Calculations on Sc4NiIn3 (P4/mmm) (spins ferromagnetic) with SCAN yield a net moment of 0.10 μB per atom. With SevenNet-l3i5 (machine-learned potential), we obtain for ZrNbSi (P-62m) an energy of formation of -0.71 eV per atom. Calculations on cubic IrAg7 (Fm-3m) with mBEEF yield a calculated band gap of 0.00 eV. With hybrid DFT (HSE06), we obtain for monoclinic SnGeSi7C3 (Cm) a calculated band gap of 0.00 eV. Calculations on cubic Ba2RhZnSe6 (Fm-3m) with MACE-MPA-0 (machine-learned potential) yield a volume of 26.3 Å³ per atom. With rev-vdW-DF2, we obtain for Pt3SSe3Te2 (Cm) (+2% biaxial strain in the (001) plane, other dimensions held) a calculated band gap of 0.00 eV. Calculations on CoMnNi4 (Pm) with DFT (r2SCAN) yield a volume of 11.1 Å³ per atom. Calculations on monoclinic Mn3Pd4 (C2/m) with DFT (r2SCAN) (remark: not the ground state) yield a density of 9.199 g/cm³, a mean distance to the nearest neighbour of 2.642 Å, a lattice constant a of 9.046 Å, a lattice constant b of 4.004 Å, a lattice constant c of 5.931 Å and a β of the conventional cell of 97.06 °. With PET-MAD-S 1.6 (machine-learned potential), we obtain for monoclinic Y4Pb5Ge (C2/m) a lowest optical phonon at the zone centre (negative if imaginary) of -30.03 cm⁻¹. With DFT (PBEsol), we obtain for SrCaY4O8 (F-43m) (-2.4% biaxial strain in the (001) plane, other dimensions held) a mean electron mass of 0.68 electron masses. With DFT (r2SCAN), we obtain for Hf3TiFe8 (R3m) (+0.75% biaxial strain in the (10-10) plane) (remark: doubtful) a volume of 14.3 Å³ per atom. With WC, we obtain for tetragonal CuAl8 (I4/mmm) a calculated band gap of 0.00 eV. Calculations on PdCdIn4 (P4/mmm) with DFT (PBEsol) yield a density of 7.886 g/cm³, a mean distance to the nearest neighbour of 2.797 Å, a lattice constant a of 4.567 Å, a lattice constant c of 6.846 Å and a mean distance from the Cd site to its 8 nearest neighbours of 2.944 Å. With optPBE-vdW, we obtain for trigonal NbWCo10 (P312) a net moment of 0.83 μB per atom. Calculations on L12 TaRh3 (Pm-3m) with PET-OMat-S (machine-learned potential) yield an energy of formation of -0.61 eV per atom. Calculations on orthorhombic WNiCu (Cmmm) with DFT (LDA) yield a density of states within about 0.2 eV of the Fermi level of 0.880 states/eV per atom. With WC, we obtain for cubic MgSn (Pm-3m) (remark: doubtful) a mean Fermi velocity of 13.05 10⁵ m/s. Calculations on orthorhombic K2VCl3F (Immm) (moments aligned ferromagnetically) with DFT (PBEsol) yield a net moment of 0.43 μB per atom. Calculations on monoclinic zirconium triselenide (ZrSe3) (P2_1/m) with r²SCAN+D3(BJ) yield a volume of 24.0 Å³ per atom. Experimentally, it has a volume of 23.89 Å³/atom (diffraction). With rVV10, we obtain for trigonal MoNbSeTe3 (P3m1) a volume of 26.1 Å³ per atom. With DFT (PBEsol), we obtain for In4AsSb3 (Amm2) an energy relative to the Pmm2 order of 5.792 meV/atom. With CHGNet 0.3.0 (machine-learned potential), we obtain for a two-dimensional structure of ordered PbS0.5Se0.5 (under an in-plane biaxial strain of +1.6%) an energy relative to the unstrained cell of 1.289 meV/atom and a mean in-plane stress, positive in tension of 0.219 N/m. Calculations on orthorhombic ZrNb3Si2 (Fmm2) with DFT (r2SCAN) yield a volume of 16.9 Å³ per atom. With evGW0@r²SCAN, we obtain for trigonal MgIn2SnO6 (P-3m1) a calculated smallest direct gap of 1.786 eV and a median energy of the optical transitions of 9.242 eV. With DFT (r2SCAN), we obtain for V6NiBi2 (P-62m) (on the lattice of Ti6NiBi2) (remark: doubtful) an elastic constant C13 of 41.59 GPa, an elastic constant C33 of 77.86 GPa, an elastic constant C44 of 40.42 GPa, a largest spin moment on one atom of 2.123 μB, a Poisson's ratio (Hill average) of 0.294 and a longitudinal speed of sound in a polycrystal of 3.516 km/s. Calculations on Mg3Pd4Ga2 (P-3m1) (-1.2% biaxial strain in the (0001) plane) with HSE12 yield a density of states within about 0.2 eV of the Fermi level of 0.277 states/eV per atom and a mean in-plane stress, positive in tension of -3.064 GPa. Calculations on antifluorite Mg2Ge (Fm-3m) (-1% uniaxial strain along [001]) with DFT (r2SCAN) yield a median energy of the optical transitions of 3.270 eV, an energy relative to the unstrained cell of 0.883 meV/atom and a uniaxial stress, positive in tension of -1.205 GPa. With DFT (PBEsol), we obtain for cubic VMnFe4 (F-43m) (with the lattice vectors of VMoFe4) (remark: doubtful) a bulk modulus of 176 GPa. With DFT (PBEsol), we obtain for monoclinic CoPt2PdSi4 (Pm) an energy of formation of -0.70 eV per atom. Calculations on tetragonal CaZrN2 (I4_1/amd) with hybrid DFT (HSE06) (remark: doubtful: it includes the strain energy of another functional's geometry) yield an energy of formation of -1.55 eV per atom. With r²SCAN+D3(BJ)-ATM, we obtain for triclinic C14H16Cl2N2O6 (P-1) (4 GPa) (remark: doubtful) a mean electron mass of 5.14 electron masses. Calculations on monoclinic NaCu7O4 (C2/m) with DFT (PBEsol) (remark: doubtful) yield a hole mass (harmonic mean over directions) of 0.988 m_e.